Simulation summary

DFT-PBE gives InAlSb2 in R3m (-1% uniaxial strain along [0001]) (remark: doubtful: the gap is so narrow that the bands may be inverted) an average electron effective mass of 0.02 m₀. In the lab, Zn (P63/mmc) shows a shear modulus of 38 GPa (polycrystal, cast block, average over directions, torsion), a Young's modulus of 108.4 GPa (293 K), a C11 of 163.5 GPa (single crystal), a C12 of 36.4 GPa (single crystal, 300 K), a C13 of 53 GPa (single crystal, 300 K) and a C33 of 62.3 GPa (hcp, single crystal, 298 K). CHGNet 0.3.0 (machine-learned potential) gives hexagonal close-packed Zn a VRH shear modulus G of 12.65 GPa, a VRH-averaged elastic modulus E of 35.54 GPa, an elastic modulus C<sub>11</sub> of 88.22 GPa, an elastic modulus C<sub>12</sub> of 67.08 GPa, an elastic modulus C<sub>13</sub> of 47.69 GPa and an elastic modulus C<sub>33</sub> of 70.55 GPa. PET-OMat-S (machine-learned potential) predicts that Ti<sub>2</sub>PdNiSi<sub>4</sub> in Pm, No. 6 (uniaxial ε_[001] = +3.6%, ε<sub>⊥</sub> = 0) has a strain energy of 8.738 meV atom⁻¹ and a σ (uniaxial, tension positive) of 5.149 GPa. WC predicts that PbSiCSn in P3m1, No. 156 (remark: doubtful: it includes the strain energy of another functional's geometry) has a formation energy per atom of 0.53 eV per atom. EAM (force field) gives Fe<sub>6</sub>CoPt in P4/mmm, No. 123 (+1% isotropic strain within the (001) plane) a V/N of 11.6 Å3/atom. PET-OMAD-S (machine-learned potential) predicts that GaN (+0.5% isotropic strain within the (0001) plane) has a strain energy of 0.743 meV atom⁻¹ and a mean in-plane normal stress in the tension-positive convention of 2.065 GPa. DFT-PBE predicts that an ultrathin sheet of VReS₄ (using the WReS₄ cell parameters) has a mean nearest-neighbor separation of 2.371 Å, a distance between the outermost atomic planes of 3.024 Å and a mean bond length between the V site and its 6 nearest neighbours of 2.367 Å. rev-vdW-DF2 gives CdTeMoO6 in P-421m (+1.2% biaxial strain in the (001) plane) a relative change in the (001) interplanar spacing of -0.829 %. DFT-PBEsol gives Ag<sub>2</sub>CuAl in P2/m, No. 10 a density of states within about 0.4 eV of the Fermi energy of 0.252 states/eV per atom. PBE+D3(BJ) predicts that TaNbSSe3 in P3m1 (+1.5% biaxial strain in the (0001) plane) has a unit-cell parameter a of 3.445 Å, a c-axis length of 24.15 Å, a density of 7.263 g/cm^3, a mean nearest-neighbor separation of 2.561 Å, a shortest bond length from S to its first coordination sphere of 2.481 Å and a d<sub>max</sub> from S to its first coordination shell of 2.484 Å. Experimentally, unstrained SnS2 (P-3m1) has a static permittivity of 17.8 (in the basal plane, infrared reflectivity). PBE+D3(BJ) predicts that 2H-SnS2 in P-3m1 (-1.2% biaxial strain in the (0001) plane) has a total (electronic + ionic) dielectric constant of 14.8. DFT-PBE gives AsNbO<sub>4</sub> in Cmcm, No. 63 a lowest optical phonon frequency at Γ (imaginary shown as negative) of -189.8 cm⁻¹, an ε<sub>∞</sub> (isotropic average) of 6.657 and a static refractive index n(0) averaged over directions of 2.580. DFT-PBEsol gives Mg<sub>2</sub>GeO<sub>2</sub>Se<sub>2</sub> in Cm, No. 8 a hole conductivity effective mass (directional harmonic mean) of 1.256 m₀. PET-OMat-S (machine-learned potential) predicts that Pd<sub>2</sub>In<sub>3</sub> in P-3m1, No. 164 has a V/N of 20.8 Å3/atom. EAM (force field) predicts that Ti<sub>2</sub>PdAu in Pmm2, No. 25 (uniaxial ε_[001] = +1.5%, ε<sub>⊥</sub> = 0) has a strain energy of 1.940 meV atom⁻¹ and a σ (uniaxial, tension positive) of 2.333 GPa. DFT-PBEsol predicts that Cs<sub>4</sub>NaLiSb<sub>2</sub>Cl<sub>12</sub> in I4/mmm, No. 139 has a V/N of 29.9 Å3/atom. HSEsol gives KSnI<sub>2</sub>Br in Amm2, No. 38 (P = 1.5 GPa) a calculated energy gap of 0.42 eV. DFT-PBE predicts that AlNbO<sub>4</sub> in P2<sub>1</sub>/c, No. 14 (remark: doubtful) has an average electron effective mass of 1.15 m₀. TPSS predicts that brownmillerite Sr<sub>2</sub>In<sub>2</sub>O<sub>5</sub> (uniaxial ε_[100] = +1.6%, ε<sub>⊥</sub> = 0) has an average electron effective mass of 0.29 m₀. DFT-PBE predicts that TiTaRu2 in P4/mmm has a formation energy per atom of -0.55 eV per atom. revPBE+D3(BJ) gives Sr<sub>2</sub>BN<sub>2</sub>Br in R-3m, No. 166 ((0001) plane strained biaxially by -3%, remaining dimensions unchanged) a strain energy of 14.95 meV atom⁻¹ and a mean in-plane normal stress in the tension-positive convention of -3.987 GPa. optB88-vdW gives In<sub>2</sub>GaAlO<sub>4</sub> in P-31m, No. 162 (remark: doubtful) a density of states within about 0.4 eV of the Fermi energy of 0.046 states/eV per atom. vdW-DF2 predicts that a sheet of MnSb<sub>2</sub>Se<sub>2</sub>Te<sub>2</sub> has an E<sub>vac</sub> − E<sub>VBM</sub> of 5.47 eV. DFT-PBEsol predicts that a sheet of Bi<sub>2</sub>In<sub>2</sub>SeTe<sub>5</sub> (remark: doubtful) has an E<sub>vac</sub> − E<sub>CBM</sub> of 4.62 eV. optB88-vdW predicts that Na<sub>5</sub>Cl<sub>3</sub>Br<sub>2</sub> in Immm, No. 71 has an average electron effective mass of 0.36 m₀. Experiment gives Al (Fm-3m) a C44 of 28.53 GPa (single crystal, 298 K). DFT-PBEsol gives Al in Fm-3m an elastic modulus C<sub>44</sub> of 38.79 GPa. DFT-PBE gives InGaAl2N4 in Pm (+3% shear strain between [001] and [010]) a calculated E<sub>g</sub>^dir of 1.567 eV. DFT-PBEsol predicts that Ru<sub>2</sub>CoNi in P3m1, No. 156 has a V/N of 12.1 Å3/atom. DFT-r2SCAN gives NiPd in R-3m, No. 166 a density of states within about 0.2 eV of the Fermi energy of 1.146 states/eV per atom, an average Fermi velocity of 3.235 10⁵ m/s, a DOS spin polarization near E<sub>F</sub> of -69.82 % and a maximum site-projected spin moment of 0.897 μB. DFT-PBE gives SnGeO<sub>4</sub> in P2/c, No. 13 (+2% isotropic strain within the (001) plane) a calculated E<sub>g</sub>^dir of 0.964 eV. PBE+D3(BJ) gives tetragonal LaOBiS<sub>2</sub> (uniaxial ε_[110] = +1.5%, ε<sub>⊥</sub> = 0) (remark: doubtful) a hole conductivity effective mass (directional harmonic mean) of 1.746 m₀. rVV10 predicts that CrNbS4 in P-6m2 (remark: doubtful) has a unit-cell parameter a of 3.240 Å, a c-axis length of 12.12 Å, a density of 4.118 g/cm^3, a mean nearest-neighbor separation of 2.416 Å, a shortest bond length from Nb to its first coordination sphere of 2.474 Å and a d<sub>max</sub> from Nb to its first coordination shell of 2.474 Å.